DFT results

1. Ta3Mo8 [No. 12], tungsten-on-tantalum substitution (site 2 of 2), 1/9 substitution: r²SCAN length of lattice vector a 13.14 Å, cell length b 4.500 Å, length of lattice vector c 6.946 Å, average distance from the dopant site to its 8 nearest neighbors 2.756 Å, relative change in volume per atom -0.325 %
2. Cs2CaF4 [No. 139], rubidium-on-cesium substitution, 1/10 substitution: r²SCAN length of lattice vector a 4.482 Å, length of lattice vector c 14.80 Å, average distance from the dopant site to its 9 nearest neighbors 3.067 Å, relative change in volume per atom -0.816 %
3. RuWO5 [Amm2], P substituting for O (next to 2 Ru and 1 W), 1 in 20: r²SCAN length of lattice vector a 3.725 Å, cell length b 3.841 Å, length of lattice vector c 13.15 Å, average distance from the dopant site to its 3 nearest neighbors 2.325 Å, relative change in volume per atom 4.715 %
4. Zr3MoRu2Si3 [Amm2]: r²SCAN length of lattice vector a 3.500 Å, cell length b 11.88 Å, length of lattice vector c 6.968 Å, density 7.519 g/cm3, average nearest-neighbor distance 2.580 Å, smallest interatomic separation 2.438 Å
5. FeSi-type RuGe, beryllium-on-ruthenium substitution, dopant: Be, 12.5%: r²SCAN length of lattice vector a 4.832 Å, average distance from the dopant site to its 13 nearest neighbors 2.738 Å, relative change in volume per atom -1.385 %
6. Ti5Se4 [No. 87], strontium-on-titanium substitution (12-fold site), 1/15 substitution: r²SCAN length of lattice vector a 9.856 Å, length of lattice vector c 3.547 Å, average distance from the dopant site to its 12 nearest neighbors 2.980 Å, relative change in volume per atom 5.189 %
7. Pd3Pb2Te2 [No. 59]: r²SCAN length of lattice vector a 6.010 Å, cell length b 8.660 Å, length of lattice vector c 6.584 Å; vs measured: a = 5.938, b = 8.599, c = 6.317 Å (diffraction, on the paper's own axes)
8. PtCu6 [No. 2]: r²SCAN length of lattice vector a 2.677 Å, cell length b 4.465 Å, length of lattice vector c 7.441 Å, density 11.29 g/cm3, average nearest-neighbor distance 2.508 Å, average bond length from Pt to its 12 closest atoms 2.618 Å
9. CoCuAl [No. 216], cadmium-on-copper substitution, 1/16 substitution: r²SCAN length of lattice vector a 5.626 Å, average distance from the dopant site to its 8 nearest neighbors 2.664 Å, relative change in volume per atom 8.194 %
10. PdTi2Ge2 [P4/mbm], Pb substituting for Ge, 25% Pb: r²SCAN length of lattice vector a 6.657 Å, length of lattice vector c 3.825 Å, average distance from the dopant site to its 9 nearest neighbors 2.817 Å, relative change in volume per atom 7.738 %
11. Nb4B2SnAs [No. 187], vanadium-on-niobium substitution (site 1 of 2), 1/16 substitution: r²SCAN length of lattice vector a 3.335 Å, length of lattice vector c 12.90 Å, average distance from the dopant site to its 3 nearest neighbors 2.213 Å, relative change in volume per atom -0.992 %
12. ScAgCuIn [F-43m], Pt substituting for Cu, 1 in 8: PBEsol length of lattice vector a 6.525 Å, average distance from the dopant site to its 8 nearest neighbors 2.834 Å, relative change in volume per atom 0.529 %